Calculated properties

## CdZnSe2 (space group C2, no. 5), neutral Zn interstitial (Zn_i), 36-atom supercell
AM05 results
calculated widest DOS gap near the Fermi level EF: 0.312 eV
calculated energy separation between the highest filled and lowest empty states: 0.000 eV
expt.: undoped CdZnSe2 (alloy, F-43m): band gap 2.1 eV (experimental value quoted from Adachi's 2009 compilation)